Computed values

Compound; Symmetry; System; Method; Remark; Result; measured
HfV2Ga4; I4/mmm; -; r²SCAN; -; "shear modulus 94 GPa; Young's modulus 228 GPa"; -
rock-salt DyBi(100); -; -; r2SCAN+rVV10; -; surface energy 0.7 J/m2; -
Ba₄Ti₃O₁₀; Fmm2; -; HSE06; -; calculated least direct gap 3.90 eV; -
Cu₃AsTe₄; I4̄2m; interstitial oxygen; r2SCAN+rVV10; with the framework broken; binding energy of one added O atom 0.72 eV; -
LaSiO₃F; P6̄2c; -; HSE06; -; formation energy -3.5 eV/atom; -
Pd₄Cu₃(310); C2/m; -; r²SCAN; -; surface energy 1.7 J/m2; -
Ta₂V₃Mn(202̄5); R3̄m; NSP calculation; r²SCAN; -; surface energy 3.6 J/m2; -
BaFe4O7; P63/m; -; r²SCAN; -; bulk modulus 134 GPa; -
RuGe₂; C2/m; -; RPBE; on (20−1); "double layer's capacitance in RPBE 14.9 μF/cm²; potential of zero charge in RPBE -0.12 V"; -
BaSrMgWO6; F-43m; (100) surface; PBEsol; -; surface energy 1.2 J/m2; -
Ca₃MgGe₂O₈(001); P2₁/c; -; r²SCAN; -; ionization potential 6.1 eV; -
CaAg2Al3; P6/mmm; (10-10) surface; r²SCAN; -; surface energy 1.0 J/m2; -
BaAgInSn₂; I4mm; neutral tin vacancy, tin-rich environment; r2SCAN+rVV10; -; formation energy 1.1 eV; -
YZrGa; I4/mmm; (001) surface; r²SCAN; -; work function 2.9 eV; -
alpha-WC; -; -; r²SCAN; -; volume 10 Å³/atom; volume = 10.38 Å³/atom (diffraction)
Gd₇Ni₂Te₂(011); Imm2; -; r²SCAN; on the first side of (011), with the saddle 0.07 eV below the gas; barrier to splitting gaseous H2 in r2SCAN 0 eV; -
Sr₃Pt₂Zn₃; Cmcm; -; r²SCAN; -; formation energy -0.6 eV/atom; -
YRu₃Si₂(303̄1); P6/mmm; -; PBEsol; -; work function 4.4 eV; -
SOF₂; P2₁/c; -; HSE06; -; calculated least direct gap 6.95 eV; -
Lu₂Si₂O₇; C2/m; -; the study of doping limits (r2SCAN, against HSE06's band edges); -; "n-type doping limit below the conduction-band bottom 0.75 eV; p-type doping limit above the valence-band top 1.46 eV"; -
Mg7ZnAl8O8N8; P1; -; HSE06; -; "density 3.24 g/cm³; energy above competing phases 69 meV/atom"; -
La₃NbO₇; Cmcm; -; r²SCAN; -; volume 15 Å³/atom; volume = 15.01 Å³/atom (diffraction)
HfTiAl; P-3m1; -; r²SCAN; -; magnetic moment 0.3 μB/atom; -
BaMg4Si3; P4/mmm; -; r2SCAN+rVV10, for its lowest face; -; "surface energy 0.87 J/m²; work function 3.52 eV"; -
Cu₁₆Cd₈GeSi₇Se₂₄S₈; Cm; -; r2SCANh; -; volume 22 Å³/atom; -
Zr3Cu4Ge2; P-62m; -; RPBE; -; "adsorption energy of OH by RPBE -1.87 eV; adsorption energy of Cl by RPBE -2.39 eV; adsorption energy of Cl less that of OH by RPBE -0.524 eV"; -
Ca2Sb2S5; P21/c; -; HSE06; -; calculated least direct gap 2.14 eV; -
ZnGa₂SiAs₄; I4̄2m; gap: HSE06, wavelength: 589, thickness: 500; r2SCAN with independent particles and HSE06's gap; -; "spread of the onset of absorption between polarisations 0.06 eV; absorption coefficient at 589 nm 2.99 per μm; limiting solar efficiency of a film 500 nm thick 25.4 %; electronic permittivity by independent particles 10.44"; -
Zr₈O₃N₂(221); C2/m; -; r²SCAN; -; surface energy 1.8 J/m2; -
MnPt2Cu5; Pbam; -; r²SCAN; -; "shear modulus 70 GPa; Young's modulus 186 GPa"; -
MgVO2; I41/amd; -; r2SCAN+U; -; magnetic moment 0.0 μB/atom; -
Y₃RuO₇; C222₁; -; r2SCAN (on a learned potential's structures, which DFT didn't relax again where its forces were small, with any size correction from that potential's own relaxations); here with no correction for the supercell's size; migration barrier for O by vacancies in all three directions 1.37 eV; -